Calculated properties

We ran PBEsol on NbTiMo (I4mm) and found that its density of states within about 0.2 eV of the Fermi energy is 1.397 states/eV per atom, its mean carrier speed at the Fermi energy is 3.249 10⁵ m/s, its polarization-averaged intraband plasma energy is 5.503 eV, its Drude ħω_p (ab-plane component) is 6.024 eV, its ωp ∥ c is 4.274 eV and its ρ0λ averaged over transport directions is 6.620 10⁻¹⁶ Ω m².
We ran PET-OMAD-S+D3(BJ) (machine-learned potential) on GaAlSb2 (P-4m2) (at 4 GPa) and found that its lowest optical phonon frequency at Γ (imaginary shown as negative) is 39.36 1/cm, its Tr(κL)/3 at 300 K is 18.54 W m-1 K-1, its lattice contribution to the thermal conductivity normal to the c axis at 300 K is 18.52 W m-1 K-1, its c-axis component of the lattice thermal conductivity tensor at 300 K is 18.58 W m-1 K-1 and its orientation-averaged phonon thermal conductivity at 300 K for isotopically pure material is 18.84 W m-1 K-1.
When ZnIn₂ (#225) is calculated with r²SCAN, the stiffness matrix element C44 is 14.33 GPa, the polarization-averaged intraband plasma energy is 8.604 eV, the ρ0λ averaged over transport directions is 9.372 10⁻¹⁶ Ω m², the ν (Hill average) is 0.362, the longitudinal sound speed in the polycrystalline material is 3.165 km s⁻¹ and the transverse elastic wave velocity in the polycrystal is 1.471 km s⁻¹.
When CaGaSiH (#156) ((0001)-plane biaxial strain: +3%) is calculated with PBEsol+D3, the calculated E_gap is 0.00 eV.
We ran PBEsol on NbMo₃ (#225) and found that its volume per atom is 15.8 Å3/atom.
We ran PBEsol on Si₂GeSn (#25) (under biaxial strain of +2.25% in the (001) plane, other dimensions fixed) and found that its lowest optical phonon frequency at Γ (imaginary shown as negative) is 79.66 1/cm.
When NaTlO₂ (#166) ((0001)-plane biaxial strain: -1%) is calculated with PBE0@PBE, the calculated E_gap is 2.49 eV.
We ran PW91 on wurtzite BeO (#186) (at a pressure of 3 GPa) and found that its calculated E_gap is 7.81 eV. In the lab, BeO (wurtzite, P63mc) at ambient pressure shows a band gap of 10.6 eV.
We ran PBEsol on Sn₄SbAs₃ (#221) (remark: doubtful) and found that its density of states within about 0.4 eV of the Fermi energy is 0.382 states/eV per atom, its shear modulus (VRH average) is 33.78 GPa, its Young's modulus (Voigt–Reuss–Hill average) is 87.30 GPa, its ν (Hill average) is 0.292, its longitudinal sound speed in the polycrystalline material is 4.079 km s⁻¹ and its transverse elastic wave velocity in the polycrystal is 2.210 km s⁻¹.
We ran HSE06+D3(BJ) on cubic BAs (#216) ((001)-plane biaxial strain: +3%) and found that its calculated smallest direct gap is 3.599 eV. Experimentally, unstrained BAs (zinc blende, F-43m) has a smallest direct gap of 4.12 eV (300 K, spectroscopic ellipsometry).
We ran GW (G0W0@PBE) on zinc-blende BP (#216) ([111] axis strained by +1.5%, remaining dimensions unchanged) and found that its calculated E_gap is 1.89 eV. As measured, unstrained BP (F-43m) has a band gap of 2.1 eV (indirect).
When rock-salt ScSb ((110)-plane biaxial strain: -1%) is calculated with PBEsol, the density is 5.734 g/cm^3, the ⟨dNN⟩ is 2.873 angstrom, the minimum distance from Sc to its nearest neighbors is 2.873 angstrom, the distance from scandium to the furthest atom in its first coordination sphere is 2.899 angstrom and the ε⊥ (normal to the (110) plane) is 0.794 %.
When CuPt (P-6m2) is calculated with r²SCAN, the lowest optical phonon frequency at Γ (imaginary shown as negative) is 95.14 1/cm, the phonon-limited in-plane resistivity ρab at 300 K is 3.537 micro-ohm cm, the phonon-limited resistivity along the c axis at 300 K is 7.530 micro-ohm cm, the electron-phonon coupling parameter is 0.190 and the conduction-electron mean free path at 300 K is 19.98 nm.
When ScAlN₂ (#156) is calculated with PW91+SOC, the calculated smallest direct gap is 3.300 eV.
When TaRhRu₂ (#123) is calculated with PET-OMat-S (machine-learned potential) (remark: without LO-TO splitting), the highest Γ-point phonon frequency is 205 1/cm.
We ran PBEsol on IrCuAl2 (P-6m2) (on the lattice of AgCuAl2) (remark: without LO-TO splitting) and found that its highest Γ-point phonon frequency is 297 1/cm.
We ran PBEsol on zinc-blende InP (#216) ((001)-plane biaxial strain: +1.5%) (remark: without LO-TO splitting) and found that its highest Γ-point phonon frequency is 291 1/cm. Measurements on unstrained InP (zincblende, F-43m) find a highest zone-centre phonon of 308.2 cm⁻¹ (4.2 K, quoted from earlier work).
We ran optB86b-vdW on alpha-B (R-3m) and found that its volume per atom is 7.2 Å3/atom. As measured, B (R-3m) has a volume of 7.32 Å³/atom (diffraction).
When KNa₃Cl₄ (#221) is calculated with PBE, the bulk modulus is 22 GPa.
We ran PBEsol on AlBP₂ (#160) and found that its stiffness matrix element C13 is 52.91 GPa, its stiffness matrix element C33 is 282.9 GPa, its stiffness matrix element C44 is 60.54 GPa, its ν (Hill average) is 0.228, its hardness (Vickers, empirical estimate) is 10.84 GPa and its longitudinal sound speed in the polycrystalline material is 8.827 km s⁻¹.
We ran PBEsol on Ti2AlC MAX phase (P63/mmc) (+2% biaxial strain in the (0001) plane) and found that its phonon-limited in-plane resistivity ρab at 300 K is 9.111 micro-ohm cm, its phonon-limited resistivity along the c axis at 300 K is 35.68 micro-ohm cm, its electron-phonon coupling parameter is 0.158 and its conduction-electron mean free path at 300 K is 15.00 nm. In experiments on unstrained Ti2AlC (211 MAX phase, P63/mmc), the resistivity is 36 μΩ cm (300 K). In experiments on unstrained Ti2AlC (P63/mmc), the resistivity is 23 μΩ cm (300 K).
When Ta₄As₃P (#5) is calculated with PBEsol, the formation enthalpy is -0.69 eV/atom.
When In₂NAs (#160) is calculated with PET-OMat-S (machine-learned potential), the volume per atom is 22.3 Å3/atom.
We ran PBEsol on rock-salt LiCl (Fm-3m) and found that its shear modulus (VRH average) is 23.73 GPa, its Young's modulus (Voigt–Reuss–Hill average) is 58.12 GPa, its stiffness matrix element C11 is 63.55 GPa, its stiffness matrix element C12 is 20.95 GPa and its stiffness matrix element C44 is 25.51 GPa. In the lab, it shows a shear modulus of 19.26 GPa (rock salt, 295 K, Hill average of single-crystal constants, ultrasonic pulse), a Young's modulus of 47.97 GPa (NaCl structure, polycrystal, 298 K, Voigt-Reuss-Hill average of single-crystal constants, from single-crystal elastic constants), a C11 of 49.3 GPa (cubic, 298 K), a C12 of 22.6 GPa (300 K) and a C44 of 24.95 GPa (B1, single crystal, 298 K, adiabatic).